Compound	Symmetry	Case	observed	Method	Computed energy gap [eV]
famatinite-type Cu3SbSe4	-	+3% biaxial strain parallel to (001)	unstrained Cu3SbSe4 (I-42m): band gap 0.31 eV	PBEsol	0.0
zinc-blende HgSe	F-43m	-1.2% biaxial strain in the (111) plane	unstrained HgSe (F-43m): band gap 0.0 eV (zero-gap material)	LDA	0.0
SnSi2O6	C2	-	-	PBE+SOC	3.4
GeSc2SeTe3	Imm2, #44	under 3 GPa pressure	-	HSE03	0.5